{"compound": "Ba8Pt8WTe7O48(10-10) surface", "space_group": "P312, no. 149", "method": "r2SCAN meta-GGA", "remark": "may be polar", "surface energy σ [J m-2]": 1.25}
{"compound": "Bi23AuTe24Se24(11-2) surface", "space_group": "Cm, no. 8", "method": "r²SCAN+rVV10", "surface energy σ [J m-2]": 0.38}
{"compound": "ordered ZnSiSb0.5As1.5(101) surface", "space_group": "C2, no. 5", "method": "r²SCAN+rVV10", "surface energy σ [J m-2]": 0.88}
{"compound": "Hf3C2", "space_group": "Fddd", "system": "(103) surface", "method": "r2SCAN meta-GGA", "surface energy σ [J m-2]": 2.06}
{"compound": "Ba-Ni-Sn compound BaNi2Sn2", "space_group": "C2/m, no. 12", "method": "r²SCAN+rVV10, for its lowest face", "surface formation energy per unit area [J m-2]": 0.83, "workfunction ϕ [eV]": 3.54}
{"compound": "cesium barium chloride (Cs4BaCl6)", "space_group": "R-3c, no. 167", "method": "r²SCAN+rVV10", "heat of formation [eV per atom]": -2.48}
{"compound": "lanthanum platinum silicide (La2Pt6Si)", "space_group": "P-3m1, no. 164", "method": "r2SCAN meta-GGA", "theoretical band gap [eV]": 0.00}
{"compound": "Tb3NS3", "space_group": "Pnma, no. 62", "method": "r²SCAN+D4", "crystallographic density D_x [g/cm³]": 6.64, "ΔE vs. competing phases [meV/atom]": 1}
{"compound": "Pr2Ti3O8Br2(110) surface", "space_group": "Pbcn, no. 60", "method": "r2SCAN meta-GGA", "surface energy σ [J m-2]": 0.45}
{"compound": "barium scandium oxide (Ba2Sc2O5)", "space_group": "Pbam, no. 55", "method": "HSE06 (on a learned potential's structures, which DFT didn't relax again where its forces were small, with any size correction from that potential's own relaxations, and in HSE06's lattice)", "E_m (Cu_i, lowest-barrier path, HSE06) [eV]": 1.584}
{"compound": "Zr-Zn-In compound Zr2Zn2In", "space_group": "P4/mbm, no. 127", "method": "r2SCAN meta-GGA", "Wulff-averaged surface energy [J m-2]": 1.59, "area fraction of the dominant facet family in the Wulff shape [%]": 31, "flatness of the equilibrium crystal habit": 1, "elongation of the Wulff polyhedron": 1.06, "equilibrium crystal shape (ECS) sphericity Ψ": 0.96, "energy of formation of a 5 nm nanocrystal [eV per atom]": -0.132}
{"compound": "platinum sulfide (Pt3S4)", "space_group": "R-3m, no. 166", "system": "(0001) surface plane", "method": "RPBE", "H adsorption energy (RPBE) [eV]": 0.38, "OOH adsorption energy using the revised PBE functional of Hammer, Hansen and Nørskov [eV]": 4.497, "RPBE adsorption energy of H relative to that of OOH [eV]": -4.12}
{"compound": "cubic BAs", "space_group": "F-43m, no. 216", "method": "r²SCAN+rVV10", "heat of formation [eV per atom]": -0.12}
{"compound": "In3Te4", "space_group": "R-3m", "method": "the RPA on formation and cohesion (on r²SCAN's orbitals)", "RPA atomization energy per atom [eV per atom]": 2.69}
{"compound": "perovskite EuTiO3", "space_group": "Pm-3m, no. 221", "method": "r²SCAN+rVV10", "atomic volume [Å³/atom]": 11.8, "lab value": "volume = 11.91 Å³/atom (diffraction)"}
{"compound": "Ba-Cd-In compound Ba6Cd2In", "space_group": "Fmmm, no. 69", "method": "r2SCAN meta-GGA", "magnetization M [μB/atom]": 0.00}